- Ta2HfMoP4 (space group P3m1): vdW-DF3-opt1 volume 16 Å³ per atom
- Cu5InF8 (space group I-4): SevenNet-0 (machine-learned potential) volume 14 Å³ per atom
- Hf2CS (space group R-3m): DFT-LDA volume 14 Å³ per atom
- Ru2NiCu (space group R-3m): r²SCAN volume 12 Å³ per atom
- Ba2LaNbO6 (space group I4/m), +0.8% uniaxial strain along [100]: r²SCAN volume 16 Å³ per atom [experiment: unstrained Ba2LaNbO6 (C2/m): volume = 15.61 Å³/atom (300 K, diffraction)]
- RbLiCdO2 (space group P3m1): r²SCAN-L volume 16 Å³ per atom
- CaTaNO2 (space group P4mm): r²SCAN volume 13 Å³ per atom
- Al3BP4 (space group Pmm2): GFN1-xTB (tight binding) volume 19 Å³ per atom
- YNiB2 (space group Amm2), +1.5% uniaxial strain along [100]: r²SCAN volume 14 Å³ per atom
- zinc-blende CdSe (space group F-43m): GGA-PBEsol volume 28 Å³ per atom [experiment: CdSe (P63mc): volume = 28.05 Å³/atom (diffraction)]
- Sn7Si (space group P-43m): GGA-PBEsol volume 33 Å³ per atom
- Cr3MnAl2 (space group P4mm): MACE-MPA-0 (machine-learned potential) volume 13 Å³ per atom